Calculated properties

| formula | symmetry | theory | volume [Å³/atom] | measured |
|---|---|---|---|---|
| Sb2TeSe2 | R3m | rev-vdW-DF2 | 29 | volume = 28.79 Å³/atom (diffraction) |
| Li2CrMoS4 | P2/c | r2SCAN | 16 | - |
| Cs2SiTe3 | C2/m | PBE | 48 | - |
| K2PdSe2 | Immm | r2SCAN | 27 | - |
| Mn3Al5 | I4/mmm | r2SCAN | 14 | - |
| BaGaGeH | P3m1 | r2SCAN | 21 | - |
| Pd6Se | P4/mmm | PBE | 16 | - |
| NaTcF5 | C2/c | r2SCAN | 15 | - |